At the DFT-PBEsol level, NaMnO2 [P-1] shows a mean atomic volume of 10.7 Å³/atom. When NaMnO2 (C2/m) is measured, the volume is 10.70 Å³/atom (diffraction).

At the PET-MAD-S 1.6+D3(BJ) (machine-learned potential) level, In₂GeSiO₇ [Cm] (-2.25% biaxial strain parallel to (001)) shows an energy relative to the unstrained structure of 6.352 meV atom⁻¹ and a mean biaxial stress (tension positive) of -3.576 GPa.